Calculated properties

KMnVF6 in P312 (-3% biaxial strain in the (0001) plane) was studied in hybrid DFT (HSE06), where its magnetic moment equals 0.78 μ_B/atom.
Fe4MnNiPt2 in P2/m, monoclinic (P2/m ordering) was studied in DFT (r2SCAN), where its magnetic moment equals 2.16 μ_B/atom.
Co3Ir in Imm2, orthorhombic ((001) in-plane biaxial strain of -1.6%) was studied in hybrid DFT (HSE06) (remark: doubtful: the cells may be in different spin or electronic states, so their differences needn't come from the stated change), where its magnetic moment equals 1.63 μ_B/atom.
TiAlO3 in R3m was studied in rSCAN, where its magnetic moment equals 0.20 μ_B/atom.
Within PBEsol+SOC, Co7Rh in Fm-3m, cubic is found to have a magnetic moment of 1.54 μ_B/atom.
Within DFT (PBEsol), LaMn2 in Fd-3m (on the lattice of LaAl2) is found to have a magnetic moment of 2.01 μ_B/atom.
Within PBEsol+SOC, C2Cr in P6/mmm, hexagonal (at the lattice parameters of CrB2) is found to have a magnetic moment of 0.65 μ_B/atom.
Within WC, Ni5Cu3 in Cmmm is found to have a magnetic moment of 0.23 μ_B/atom.
Within SCAN+rVV10, FeRhAl2 in P4/mmm is found to have a magnetic moment of 0.32 μ_B/atom.
Within rev-vdW-DF2+SOC, CuNi5Mn2 in I4/mmm is found to have a magnetic moment of 1.10 μ_B/atom.
Within DFT (r2SCAN), D019 WCo3 in P63/mmc is found to have a magnetic moment of 0.43 μ_B/atom.
TiCo in Pm-3m (-3.6% uniaxial strain along [111], other dimensions held) was studied in BEEF-vdW (remark: doubtful), where its magnetic moment equals 0.42 μ_B/atom.
CoPt2 in I41/amd, tetragonal (FM) was studied in DFT (PBEsol), where its magnetic moment equals 0.83 μ_B/atom.
Within DFT (r2SCAN), Co2Pt5Ni3 in C2/m (+1.6% biaxial strain in the (001) plane) is found to have a magnetic moment of 0.87 μ_B/atom.
Within DFT (LDA), FeNi in P4/mmm, tetragonal (at the lattice parameters of FePt) is found to have a magnetic moment of 1.71 μ_B/atom. In the lab, unstrained Fe0.5Ni0.5 (alloy, Fm-3m) shows a saturation moment per atom of 1.56 μB (single crystal, 300 K, disordered, volume magnetization).
Within optB88-vdW, Bi2Mn6Ni in P-62m, hexagonal (remark: doubtful) is found to have a magnetic moment of 0.02 μ_B/atom.
HfMn2Ni9 in I4/mmm (I4/mmm order with 56% unlike pairs) was studied in DFT (r2SCAN), where its magnetic moment equals 0.94 μ_B/atom.
Within DFT (PBEsol), FeMn2Sn in P4/mmm, tetragonal is found to have a magnetic moment of 1.53 μ_B/atom. When FeMn2Sn (alloy, P63/mmc) is measured, the saturation moment per atom is 1.045 μB (5 K, neutron powder diffraction).
Within DFT (r2SCAN), Hf2O8TiV in Pmm2, orthorhombic (under 1.5 GPa pressure) is found to have a magnetic moment of 0.08 μ_B/atom.
TaMoCo in P3m1 was studied in DFT (LDA), where its magnetic moment equals 0.20 μ_B/atom.
Within DFT (r2SCAN), cerium fluorosulfide (CeSF) in P4/nmm, tetragonal is found to have a magnetic moment of 0.33 μ_B/atom.
Within DFT (PBEsol), AgLiMnAsTe4 in I-4 is found to have a magnetic moment of 0.50 μ_B/atom.
Al3MnNi2Y3 in P-62m, hexagonal (parallel spins) was studied in DFT (PBEsol), where its magnetic moment equals 0.31 μ_B/atom.
Within AM05, BiCu2MnSe4 in I-42m, tetragonal (at the lattice parameters of Cu2InMnSe4) is found to have a magnetic moment of 0.50 μ_B/atom.
Ba6Mg15Mn8 in Fm-3m, cubic was studied in DFT (PBE), where its magnetic moment equals 1.05 μ_B/atom.
Within DFT (r2SCAN), Ac2FeNaSe6 in Fm-3m, cubic is found to have a magnetic moment of 0.31 μ_B/atom.
CrHf2Ni in P4/mmm, tetragonal (at the lattice parameters of Hf2CrPt) was studied in DFT (LDA) (remark: doubtful), where its magnetic moment equals 0.23 μ_B/atom.
LaO6Ru2Sc in R3, rhombohedral was studied in DFT (r2SCAN), where its magnetic moment equals 0.20 μ_B/atom.
MnNiO8S2 in P-3m1, trigonal was studied in rev-vdW-DF2+U+SOC, where its magnetic moment equals 0.58 μ_B/atom.
Fe5Si7 in I4mm, tetragonal ((001) in-plane biaxial strain of -3%) was studied in TASK, where its magnetic moment equals 0.44 μ_B/atom.
CrPPt5 in P4/mmm, tetragonal (parallel spins) was studied in v2-sregTM, where its magnetic moment equals 0.47 μ_B/atom.
Within r2SCAN+rVV10, brownmillerite Fe2O5Sr2 in Pbcm, orthorhombic (ε_[010] = -0.8%, uniaxial) is found to have a magnetic moment of 1.05 μ_B/atom.